Computed values

Within PBEsol, Cs2SnGeI6 in P4/m (-3% uniaxial strain along [100]) is found to have a lattice constant c of 6.130 Å, a density of 4.771 g/cm³, a mean distance to the nearest neighbour of 3.154 Å, a shortest distance from Ge to its first shell of neighbours of 2.914 Å, a longest distance from Ge to its first shell of neighbours of 3.065 Å and a mean transverse strain of 0.989 %.
Within r2SCAN, Au2BiScO4 in P-3m1 (under biaxial strain of -1.5% in the (0001) plane) (remark: doubtful) is found to have a lattice constant c of 12.60 Å.
Within PBEsol, HfCo6Ge3Si3 in P-6m2 (+0.75% uniaxial strain along [11-20]) is found to have a lattice constant c of 7.619 Å, a density of 8.643 g/cm³, a mean distance to the nearest neighbour of 2.390 Å, a shortest distance from Co to its first shell of neighbours of 2.351 Å, a longest distance from Co to its first shell of neighbours of 2.576 Å and a mean transverse strain of -0.159 %.
Nb2CO in R-3m (uniaxially strained by +2% along [1-100]) was studied in PBEsol, where its lattice constant c equals 15.51 Å, its density equals 7.867 g/cm³, its mean distance to the nearest neighbour equals 2.189 Å, its shortest distance from Nb to its first shell of neighbours equals 2.136 Å, its longest distance from Nb to its first shell of neighbours equals 2.374 Å and its mean transverse strain equals -0.670 %.
tetragonal BaTiO3 in P4mm (+1% uniaxial strain along [001]) was studied in PBE (remark: doubtful), where its lattice constant c equals 4.223 Å. Experimentally, unstrained BaTiO3 (tetragonal, P4mm) has a = 3.994, c = 4.022 Å (polycrystal, X-ray diffraction).
Within r2SCAN, NbW2Ge3Si3 in I4mm (under biaxial strain of +1% in the (100) plane) is found to have a lattice constant c of 24.59 Å, a density of 9.529 g/cm³, a mean distance to the nearest neighbour of 2.664 Å, a shortest distance from W to its first shell of neighbours of 2.652 Å, a longest distance from W to its first shell of neighbours of 2.789 Å and a strain normal to the (100) plane of -0.827 %.
Ta2Si in I4/mcm (-1% biaxial strain in the (100) plane) was studied in LDA, where its lattice constant c equals 4.959 Å, its density equals 14.07 g/cm³, its mean distance to the nearest neighbour equals 2.556 Å, its shortest distance from Si to its first shell of neighbours equals 2.479 Å, its longest distance from Si to its first shell of neighbours equals 2.599 Å and its strain normal to the (100) plane equals 0.996 %. As measured, unstrained Ta2Si (Al2Cu type, I4/mcm) has a density of 13.56 g/cm³. As measured, unstrained Ta2Si (tetragonal, I4/mcm) has c = 5.039 Å.
NbP in I41md (-2.4% biaxial strain in the (100) plane) was studied in PBEsol, where its lattice constant c equals 11.02 Å, its density equals 6.802 g/cm³, its mean distance to the nearest neighbour equals 2.494 Å, its shortest distance from Nb to its first shell of neighbours equals 2.481 Å, its longest distance from Nb to its first shell of neighbours equals 2.509 Å and its strain normal to the (100) plane equals 2.131 %. When unstrained NbP (β, I41md) is measured, the density is 6.48 g/cm³. When unstrained NbP (β, NbAs type, I41md) is measured, a = 3.334, c = 11.378 Å.
Within LDA, PbCd4S4Se in I-4m2 (under biaxial strain of -1.5% in the (100) plane) is found to have a lattice constant c of 29.78 Å, a density of 5.495 g/cm³, a mean distance to the nearest neighbour of 2.535 Å, a shortest distance from S to its first shell of neighbours of 2.495 Å, a longest distance from S to its first shell of neighbours of 2.777 Å and a strain normal to the (100) plane of 1.760 %.
Within r2SCAN, ordered Hf1.5Ti0.5AlC in P3m1 (under biaxial strain of -0.75% in the (10-10) plane) is found to have a lattice constant c of 14.06 Å, a density of 8.754 g/cm³, a mean distance to the nearest neighbour of 2.386 Å, a shortest distance from Hf to its first shell of neighbours of 2.233 Å, a longest distance from Hf to its first shell of neighbours of 2.251 Å and a strain normal to the (10-10) plane of 0.323 %.
La2RuCuSb4 in P-4m2 (under biaxial strain of +0.5% in the (100) plane) was studied in PBE, where its lattice constant c equals 10.29 Å, its density equals 7.531 g/cm³, its mean distance to the nearest neighbour equals 2.952 Å, its shortest distance from Sb to its first shell of neighbours equals 2.651 Å, its longest distance from Sb to its first shell of neighbours equals 3.425 Å and its strain normal to the (100) plane equals -0.495 %.
Within PBE+D3(BJ), AgGaSeTe in R3m (remark: doubtful) is found to have a lattice constant c of 25.45 Å and a mean distance from the Ag site to its 4 nearest neighbours of 2.729 Å.
Nb5N6 in P63/mcm (-1.5% biaxial strain in the (10-10) plane) was studied in PBE, where its lattice constant c equals 10.25 Å, its density equals 7.554 g/cm³, its mean distance to the nearest neighbour equals 2.133 Å, its shortest distance from N to its first shell of neighbours equals 2.118 Å, its longest distance from N to its first shell of neighbours equals 2.199 Å and its strain normal to the (10-10) plane equals 1.069 %. Experimentally, unstrained Nb5N6 (P63/mcm) has a = 5.193, c = 10.38 Å (diffraction).
Within PBEsol, V2FeAu in P4/mmm (remark: doubtful) is found to have a lattice constant c of 5.466 Å, a mean distance to the nearest neighbour of 2.442 Å and a longest distance from Fe to its first shell of neighbours of 2.733 Å.
ordered NaMnP0.25As0.75 in P4mm (under biaxial strain of -0.8% in the (100) plane) was studied in PBEsol, where its lattice constant c equals 13.84 Å, its density equals 4.290 g/cm³, its mean distance to the nearest neighbour equals 2.620 Å, its shortest distance from Na to its first shell of neighbours equals 3.001 Å, its longest distance from Na to its first shell of neighbours equals 3.475 Å and its strain normal to the (100) plane equals 0.333 %.
Within PBEsol, AuCu I is found to have a lattice constant c of 3.565 Å, a density of 15.22 g/cm³ and a mean distance to the nearest neighbour of 2.677 Å. As measured, it has a = 2.8, c = 3.67 Å (X-ray diffraction). As measured, AuCu (tetra-auricupride, P4/mmm) has a density of 15.03 g/cm³.
Within PBEsol, Sr2ZrSnO6 in I4/m (under biaxial strain of +0.75% in the (100) plane) is found to have a lattice constant c of 8.320 Å, a density of 5.861 g/cm³, a mean distance to the nearest neighbour of 2.177 Å, a shortest distance from Zr to its first shell of neighbours of 2.078 Å, a longest distance from Zr to its first shell of neighbours of 2.085 Å and a strain normal to the (100) plane of -0.588 %.
Within PBEsol, ordered CsTlBr0.5Cl2.5 in I4mm (uniaxially strained by -1.2% along [100]) is found to have a lattice constant c of 11.32 Å, a density of 4.490 g/cm³, a mean distance to the nearest neighbour of 2.873 Å, a shortest distance from Tl to its first shell of neighbours of 2.605 Å, a longest distance from Tl to its first shell of neighbours of 3.082 Å and a mean transverse strain of 0.469 %.
CdZnSi2O6 in R3 (+3% uniaxial strain along [1-100]) was studied in PBEsol, where its lattice constant c equals 14.41 Å, its density equals 5.543 g/cm³, its mean distance to the nearest neighbour equals 1.841 Å, its shortest distance from Zn to its first shell of neighbours equals 1.952 Å, its longest distance from Zn to its first shell of neighbours equals 1.977 Å and its mean transverse strain equals -0.871 %.
Within PBE, Zr3GeO8 in I-42m (uniaxially strained by -1% along [100]) is found to have a lattice constant c of 10.58 Å, a density of 5.896 g/cm³, a mean distance to the nearest neighbour of 1.958 Å, a shortest distance from Zr to its first shell of neighbours of 2.046 Å and a longest distance from Zr to its first shell of neighbours of 2.224 Å. Experimentally, unstrained Zr3GeO8 (I-42m) has a = 5.005, c = 10.55 Å (neutron diffraction).
ordered Cd0.6Hg0.4Te in R3m (under biaxial strain of +1% in the (100) plane) was studied in PBE, where its lattice constant c equals 57.93 Å, its density equals 6.189 g/cm³, its mean distance to the nearest neighbour equals 2.877 Å, its shortest distance from Cd to its first shell of neighbours equals 2.873 Å, its longest distance from Cd to its first shell of neighbours equals 2.886 Å and its strain normal to the (100) plane equals -0.920 %.
Within PBE+D3(BJ), Ga6N5P in P-6m2 (remark: doubtful) is found to have a lattice constant c of 20.69 Å.
ordered In0.75Ga0.25P0.25As0.75 in R3m (uniaxially strained by -3% along [11-20]) was studied in PBEsol, where its lattice constant c equals 41.47 Å, its density equals 5.396 g/cm³, its mean distance to the nearest neighbour equals 2.533 Å, its shortest distance from As to its first shell of neighbours equals 2.453 Å, its longest distance from As to its first shell of neighbours equals 2.620 Å and its mean transverse strain equals 0.831 %.
Within PBE, calcite-type ZnCO3 (remark: doubtful) is found to have a lattice constant c of 15.26 Å. Measurements on ZnCO3 (R-3c) find a = 4.66, c = 14.99 Å (smithsonite).